First-principles data

With r²SCAN+rVV10, we obtain for CoTe2 (P-3m1) (non-spin-polarized) a volume of 22.5 Å³/atom. In the lab, CoTe2 (Pnnm) shows a volume of 21.60 Å³/atom (diffraction).
Calculations on BaCd3O4 (I-42m) with HSE06 yield a calculated band gap of 1.54 eV.
Calculations on LaPd3Al2 (P6/mmm) with r2SCAN yield a highest Γ-point phonon frequency without LO–TO splitting of 331 cm-1 and a min. optical phonon freq. of -25 cm-1.
Calculations on α-BaZn2As2 (Pnma) with HSE06 yield a calculated band gap of 0.82 eV. Experimentally, BaZn2As2 (tetragonal ThCr2Si2-type (beta), I4/mmm) has a band gap of 0.23 eV (ceramic, four-probe dc conductivity).
Calculations on CaHgO2 (R-3m) with r2SCAN yield a volume of 17.3 Å³/atom.
With DD-r²SCANH, we obtain for Mg2TiO4 (Pnma) a DD-r²SCANH E_g(min. direct) − E_g(fundamental) of 0.11 eV.
Calculations on SrLaTi2O6 (I-42m) with r2SCAN (remark: the magnetic order is undecided) yield a magnetization M of 0.03 μ_B/atom.
Calculations on Li2PdAt6 (P-31m) with HSE06 yield a calculated band gap of 0.72 eV.
Calculations on ordered Ba0.5Ca0.5NbO3 (Imm2) with r2SCAN yield a minimum ħω_p over polarizations of 4.37 eV, a flat-surface solar absorptance of 45 %, a localised surface plasmon Q factor (−ε_1/ε_2) for 633 nm light of 1.11, a reflectivity at 633 nm of 47 %, a daylight transmittance at a film thickness of 10 nm of 93 % and a reflectance difference between polarizations at 633 nm of 6 points.
Calculations on δ-GaSe with HSE06 yield a calculated band gap of 1.88 eV. As measured, GaSe (P63mc) has a band gap of 3.5 eV (film, 1 layer, 77 K, scanning tunnelling spectroscopy).
With r2SCAN, we obtain for ScNbGe (P4/nmm) a density of 6.12 g/cc, an energy relative to the most stable decomposition products of -28 meV/atom, an E_coh per atom of 5.50 eV/atom and a DOS at the Fermi level of 0.45 per eV per atom.
With r²SCAN+rVV10, for the best-conducting or the mean polarisation, we obtain for SrHgC4 (P6/mmm) a lowest plasmon energy ħω_p (highest-conductivity or averaged polarization) of 6.61 eV.
With r2SCAN, we obtain for rock-salt ThS a magnetization M of 0.00 μ_B/atom.
With r2SCAN, we obtain for Rb2BaTa2O7 (I4/mmm) a calculated band gap of 2.60 eV.
With r2SCAN, we obtain for B3AsSe6 (Pa-3) a density of 3.31 g/cc, an energy relative to the most stable decomposition products of 9 meV/atom and an E_coh per atom of 3.85 eV/atom.
Calculations on SrRhGeH (P4/nmm) with r2SCAN yield a ρ_ph(300 K) along the best-conducting direction (r2SCAN) of 23.32 μΩ·cm, a resistivity anisotropy ρ_max/ρ_min (r2SCAN) of 2.22, a Ziman resistivity ρ_e-ph at T = 77 K (r²SCAN) of 4.68 μΩ·cm, a phonon-limited (1/ρ)(dρ/dT) at T = 300 K from r2SCAN of 0.37 % per K, an electron momentum relaxation time at 300 K (Drude model) of 23.3 fs and a Drude plasma frequency calculated with r2SCAN of 2.71 eV.